Simulation summary

| Formula | Symmetry | System | Functional | Remark | Result | experiment |
|---|---|---|---|---|---|---|
| NaMo6Se8 | R-3 | at 2 GPa | PBEsol | - | volumetric strain -3.385 % | - |
| S4 Se4 W3 Zr1 | P-6m2, No. 187 | -2.4% biaxial strain in the (0001) plane | PBE+D3(BJ) | - | average volume per atom 18.7 Å^3/atom | - |
| Ga3NPAs | P3m1 | - | PET-OMat-S (machine-learned potential) | - | enthalpy of formation -0.17 eV atom⁻¹ | - |
| TiO$_{2}$ (titania) | Fm-3m, No. 225 | on the lattice of HfO2 | PBE | - | electron band mass 0.93 m0 | unstrained TiO2 (anatase, I41/amd): electron mass = 1 m_e (approximate) |
| ZnTe (zinc telluride) | P6$_{3}$mc, No. 186 | - | PET-MAD-S 1.6 (machine-learned potential) | - | average volume per atom 28.5 Å^3/atom | ZnTe (F-43m): volume = 28.08 Å³/atom (diffraction) |
| Li2TiWF12 | R-3m | -3% biaxial strain in the (0001) plane | PBE+D3(BJ) | - | lattice parameter a 5.560 Å; c 27.31 Å; theoretical density 3.227 g cm⁻³; avg. NN distance r$_{NN}$ 1.818 Å; shortest F–neighbor distance in the first coordination shell 1.772 Å; first-shell F bond distance (max.) 1.876 Å | - |
| VBr$_{3}$ (vanadium tribromide) | - | freestanding sheet, +0.5% biaxial strain in its plane | LAK | - | ionization energy 6.28 eV | - |
| ordered CuS$_{0.5}$Se$_{0.5}$ | P3m1, No. 156 | - | PBE | - | theoretical density 5.117 g cm⁻³; avg. NN distance r$_{NN}$ 2.287 Å; lattice parameter a 3.712 Å; c 6.476 Å; average nearest-neighbor distance at the 4-coordinate Cu site 2.331 Å | - |
| Fe3Sb | Pm-3m | - | PBE | - | spin polarization P close to the Fermi level -40.79 %; maximum site-projected spin moment 2.657 Bohr magnetons; Hill shear modulus 52.64 GPa; E$_{VRH}$ 137.7 GPa; elastic stiffness c11 158.8 GPa; elastic stiffness c12 99.73 GPa | - |
| K1 O6 Sc1 Sn2 | P4/mmm, No. 123 | - | r2SCAN | doubtful: it includes the strain energy of another functional's geometry | enthalpy of formation -2.08 eV atom⁻¹ | - |
| ordered In$_{0.25}$Ga$_{0.75}$Te | P3m1, No. 156 | - | PET-MAD-S 1.6+D3(BJ) (machine-learned potential) | - | Hill shear modulus 17.77 GPa; E$_{VRH}$ 44.19 GPa; elastic stiffness c11 70.08 GPa; elastic stiffness c12 19.89 GPa; elastic stiffness c13 9.41 GPa; elastic stiffness c33 47.78 GPa | - |
| Bi2 Ge2 Te5 | R3m, No. 160 | -0.5% uniaxial strain along [1-100] | rev-vdW-DF2 | - | average volume per atom 31.7 Å^3/atom | - |
| Cr1 Mo1 N2 | P-3m1, No. 164 | +1.5% biaxial strain in the (0001) plane | PET-MAD-S 1.6 (machine-learned potential) | - | strain energy 6.059 meV/atom; average in-plane stress (σ$_{xx}$ + σ$_{yy}$)/2 (tensile > 0) 6.863 GPa | - |
| LiAlO2 | I41/amd | - | MACE-MPA-0+D3(BJ) (machine-learned potential) | - | enthalpy of formation -2.94 eV atom⁻¹ | LiAlO2 (P41212): formation enthalpy = -1190 kJ/mol (298 K, Kubaschewski's thermochemical tables) |
| ordered Ge$_{0.5}$Si$_{0.5}$O$_{2}$ | C2, No. 5 | +2.4% biaxial strain in the (001) plane | PBEsol | doubtful | hole conductivity effective mass (directional harmonic mean) 3.863 m0 | - |
| Al2 As1 Ga1 P2 | Cm, No. 8 | - | PBE0@PBE | - | calculated smallest direct gap 2.954 eV | - |